Formula; Symmetry; System; Method; Remark; Result; experiment
Zn2Ca2As3; P-1; -; DFT (r2SCAN); -; "lattice constant a 4.174 Å; lattice constant b 8.064 Å; lattice constant c 9.627 Å"; -
orthorhombic platinum silicide; -; point defect Ag_Si, 1 in 16; DFT (r2SCAN); -; "lattice constant a 5.635 Å; lattice constant b 3.581 Å; lattice constant c 6.018 Å; mean distance from the doped site to its 8 nearest neighbours 2.732 Å; change in volume per atom 0.721 %"; -
V3NbTa2N6; P-6; -; DFT (r2SCAN); -; "lattice constant a 5.061 Å; lattice constant c 5.656 Å"; -
geikielite (magnesium titanate); R-3; point defect Na_Ti, 1 in 8; hybrid DFT (HSE06); -; "lattice constant a 5.088 Å; lattice constant c 14.01 Å; mean distance from the doped site to its 6 nearest neighbours 2.283 Å; change in volume per atom 2.813 %"; -
Cu2LaO4; I41/a; point defect Cd_Cu, 1 in 8; DFT (r2SCAN); -; "lattice constant a 5.926 Å; lattice constant c 9.841 Å; mean distance from the doped site to its 4 nearest neighbours 2.192 Å; change in volume per atom 2.580 %"; -
MoRuCoSi3; R3m; Al substituting for Si (next to 4 Co and 6 Si), 1 in 18; DFT (r2SCAN); -; "lattice constant a 3.893 Å; lattice constant c 39.90 Å; mean distance from the doped site to its 10 nearest neighbours 2.605 Å; change in volume per atom 0.462 %"; -
HMnCl3; P-1; -; r²SCAN+rVV10; not the ground state; "lattice constant a 3.642 Å; lattice constant b 7.054 Å; lattice constant c 8.639 Å; density 2.630 g/cm³; mean distance to the nearest neighbour 1.940 Å; mean spacing of the layers 6.122 Å"; -
Sn3AgZr5; P63/mcm; -; DFT (r2SCAN); -; "lattice constant a 8.731 Å; lattice constant c 5.926 Å"; -
LaCrS3; Pnma; -; DFT (r2SCAN); -; "lattice constant a 7.904 Å; lattice constant b 3.823 Å; lattice constant c 13.19 Å"; a = 7.87, b = 3.85, c = 13.34 Å (on the paper's own axes)
Cu2CaO4; Pmna; point defect S_O (site 1 of 2), 1 in 16; hybrid DFT (HSE06); -; "lattice constant a 5.303 Å; lattice constant b 4.382 Å; lattice constant c 7.897 Å; mean distance from the doped site to its 2 nearest neighbours 2.095 Å; change in volume per atom 6.593 %"; -
Ag4Ti3; I4/mmm; -; DFT (r2SCAN); -; "lattice constant a 3.316 Å; lattice constant c 21.49 Å"; -
GaPt4Ca2Si3; C222; -; DFT-PBEsol; -; "lattice constant a 5.886 Å; lattice constant b 5.889 Å; lattice constant c 10.05 Å"; -
AuScBaTe3; Cmcm; point defect S_Te (3-fold site), 1 in 18; DFT (r2SCAN); -; "lattice constant a 4.377 Å; lattice constant b 14.85 Å; lattice constant c 11.24 Å; mean distance from the doped site to its 3 nearest neighbours 2.556 Å; change in volume per atom -1.065 %"; -
AuAg3Se2; I4132; point defect Bi_Se, 1 in 8; DFT (r2SCAN); -; "lattice constant a 10.09 Å; mean distance from the doped site to its 7 nearest neighbours 2.914 Å; change in volume per atom 1.645 %"; -
PdAl; P213; Cd substituting for Al, 1 in 16; DFT (r2SCAN); -; "lattice constant a 4.888 Å; mean distance from the doped site to its 7 nearest neighbours 2.718 Å; change in volume per atom 1.444 %"; -
La2CaSbN; P4/mmm; -; DFT (r2SCAN); -; "lattice constant a 5.065 Å; lattice constant c 4.912 Å"; -
Co2Mg2Ge; P4/mbm; point defect In_Ge, 12.5% In; DFT (r2SCAN); doubtful: the cells may be in different spin or electronic states, so their differences needn't come from the stated change; "lattice constant a 6.008 Å; lattice constant c 4.226 Å; mean distance from the doped site to its 4 nearest neighbours 2.576 Å; change in volume per atom 3.744 %"; -
Mg6Rh2Pt; P-3m1; Ni substituting for Rh, 1 in 8; DFT (r2SCAN); -; "lattice constant a 4.510 Å; lattice constant c 8.505 Å; mean distance from the doped site to its 14 nearest neighbours 2.958 Å; change in volume per atom -0.057 %"; -
CaMgNiGe2; I-4m2; Sr substituting for Ca, 1 in 5; DFT (r2SCAN); -; "lattice constant a 4.142 Å; lattice constant c 10.94 Å; mean distance from the doped site to its 16 nearest neighbours 3.324 Å; change in volume per atom 1.474 %"; -
Ti3HfO8; Immm; -; DFT (r2SCAN); -; "lattice constant a 6.051 Å; lattice constant b 6.560 Å; lattice constant c 6.613 Å"; -
silver arsenate; P-43n; point defect Pt_Ag, 1 in 12; DFT (r2SCAN); -; "lattice constant a 6.130 Å; mean distance from the doped site to its 4 nearest neighbours 2.056 Å; change in volume per atom -0.466 %"; -
YAu6Al; C2/m; -; DFT-PBEsol; -; "lattice constant a 9.226 Å; lattice constant b 4.302 Å; lattice constant c 7.859 Å; density 15.15 g/cm³; mean distance to the nearest neighbour 2.743 Å; β of the conventional cell 114.2 °"; -
ZnGdCsTe3; Cmcm; -; DFT-PBEsol; -; "lattice constant a 4.377 Å; lattice constant b 16.76 Å; lattice constant c 11.58 Å"; a = 4.416, b = 16.715, c = 11.699 Å (153 K, X-ray diffraction, on the paper's own axes)
PdZrSi; Pnma; -; DFT (r2SCAN); -; "lattice constant a 6.635 Å; lattice constant b 3.899 Å; lattice constant c 7.613 Å"; a = 6.59, b = 3.89, c = 7.57 Å (quoted from experiment, on the paper's own axes)
SnGe3Se3Te; R3m; -; DFT (r2SCAN); -; "lattice constant a 4.060 Å; lattice constant c 43.55 Å"; -
Cr5Ir; P4/mmm; Fe substituting for Ir, 1 in 4; DFT (r2SCAN); doubtful; "lattice constant a 2.966 Å; lattice constant c 8.905 Å; mean distance from the doped site to its 14 nearest neighbours 2.722 Å; change in volume per atom -0.804 %"; -
In6GaAs5Sb2; Cm; -; DFT-PBEsol; -; "lattice constant a 7.534 Å; lattice constant b 4.350 Å; lattice constant c 25.07 Å"; -
NiPdCa2As4; Pm; -; DFT (r2SCAN); -; "lattice constant a 4.270 Å; lattice constant b 4.514 Å; lattice constant c 8.502 Å; density 5.706 g/cm³; mean distance to the nearest neighbour 2.579 Å; mean distance from Ca to its 15 nearest neighbours 3.293 Å"; -
CoFeP4; P2/m; point defect C_P (next to 2 Co, 1 Fe and 1 P), 1 in 16; DFT (r2SCAN); -; "lattice constant a 4.851 Å; lattice constant b 2.754 Å; lattice constant c 5.566 Å; mean distance from the doped site to its 4 nearest neighbours 2.085 Å; change in volume per atom -3.292 %"; -
Sr2FeNiO6; Fm-3m; Mn substituting for Fe, 1 in 4; DFT (r2SCAN); -; "lattice constant a 7.592 Å; mean distance from the doped site to its 6 nearest neighbours 1.899 Å; change in volume per atom 0.008 %"; -
CrNaK2F6; Fm-3m; point defect Sn_Cr, 1 in 4; DFT (r2SCAN); -; "lattice constant a 8.343 Å; mean distance from the doped site to its 6 nearest neighbours 2.117 Å; change in volume per atom 4.021 %"; -
Al5CuNi2; P2; -; DFT (r2SCAN); -; "lattice constant a 4.548 Å; lattice constant b 5.203 Å; lattice constant c 4.625 Å; density 4.989 g/cm³; mean distance to the nearest neighbour 2.516 Å; mean distance from Cu to its 12 nearest neighbours 2.639 Å"; -